First-principles data

r2SCAN run on HgMn₃STe₃ in C2, #5 finished: hole mass (harmonic mean over directions) = 0.655 m_e, shear modulus (Hill average) = 13.27 GPa, Young's modulus (Hill average) = 36.01 GPa, largest spin moment on one atom = 4.424 μB, Poisson's ratio (Hill average) = 0.357, longitudinal speed of sound in a polycrystal = 3.311 km/s
PBEsol run on Ir2InCd in P4/mmm finished: calculated band gap = 0.0 eV
PBEsol run on Heusler Rh₂CuSn finished: electron-phonon coupling constant λ = 0.100, electrons' mean free path at 300 K = 32.71 nm
r2SCAN+D3(BJ) run on Ca₂CdIBr₅ in Cm, #8 finished: hole mass (harmonic mean over directions) = 0.798 m_e, highest zone-centre vibration of the computed cell = 237.4 cm⁻¹, energy of mixing from Ca2CdI6 and Ca2CdBr6 in the C2/m structure = -5.405 meV/atom
r2SCAN+D3(BJ) run on ordered PtSe₀.₅S₁.₅ in P3̄m1, #164 finished: volume = 19 Å³/atom
r2SCAN run on Ti₂Pt₂InSb in I4̄2d, #122 finished: energy of formation = -0.9 eV/atom
HSE06 run on Lu₃AuO₆ in P1̄, #2 finished: lowest optical phonon at the zone centre (negative if imaginary) = 90.70 cm⁻¹
r2SCAN+D3(BJ)-ATM run on ZrVP in I4/mmm, #139 finished: volume = 15 Å³/atom; vs expt.: ZrVP (Pnma): volume = 15.39 Å³/atom (diffraction)
HSE06 run on Ag₂Pt₅ in I4/mmm, #139 finished: volume = 16 Å³/atom
SevenNet-0 (machine-learned potential) run on Mg₄CuAg₂ in R3̄m, #166 finished: bulk modulus = 49 GPa
PET-OMat-S (machine-learned potential) run on YTi₅Al₄ in P4/mmm, #123 finished: elastic constant C44 = 72.81 GPa, Poisson's ratio (Hill average) = 0.269, longitudinal speed of sound in a polycrystal = 6.271 km/s, transverse speed of sound in a polycrystal = 3.527 km/s, elastic Debye temperature = 449.2 K
AM05 run on LuNiGa in P6̄m2, #187 finished: density of states within about 0.2 eV of the Fermi level = 0.727 states/eV per atom, mean Fermi velocity = 4.294 10⁵ m/s
HSE06 run on ZrTa3Ge2 in Fmm2 finished: calculated band gap = 0.0 eV
LDA run on Pb₃CdSeTe₃ in Amm2, #38 finished: bulk modulus = 34 GPa
r2SCAN run on KAgPo in P4/nmm, #129 finished: calculated smallest direct gap = 0.545 eV
r2SCAN run on Ba₂CoIr₃As₄ in C222, #21 finished: mean distance from Co to its 4 nearest neighbours = 2.355 Å
LDA run on Ni₅SbTe₂ in I4/mmm, #139 finished: calculated band gap = 0.0 eV
r2SCAN run on LiCa₂NSe in P4/mmm, #123 finished: hole mass (harmonic mean over directions) = 0.457 m_e
PBEsol run on LaRuIn₅ in P4/mmm, #123 (remark: without LO-TO splitting) finished: top optical phonon = 195 cm-1
r2SCAN run on LaAuIn2Si in Imm2 finished: density of states within about 0.2 eV of the Fermi level = 0.264 states/eV per atom
WC run on BaLaAu₂Sn₂ in C2/m, #12 finished: volume = 28 Å³/atom
MACE-MPA-0 (machine-learned potential) run on Sr₂FeO₂F₂ in I4/mmm, #139 finished: elastic constant C44 = 28.19 GPa, Poisson's ratio (Hill average) = 0.286, longitudinal speed of sound in a polycrystal = 5.401 km/s, transverse speed of sound in a polycrystal = 2.956 km/s, elastic Debye temperature = 392.4 K
HSE06 run on orthorhombic beryllium silicon nitride in Pna2₁, #33 finished: energy of formation = -1.3 eV/atom
r2SCAN run on AuCu2SbS4 in I-42m, +1% uniaxial strain along [001] finished: lattice constant a = 5.505 Å, lattice constant c = 10.92 Å, density = 5.760 g/cm³, mean distance to the nearest neighbour = 2.338 Å, shortest distance from Au to its first shell of neighbours = 2.495 Å, longest distance from Au to its first shell of neighbours = 2.495 Å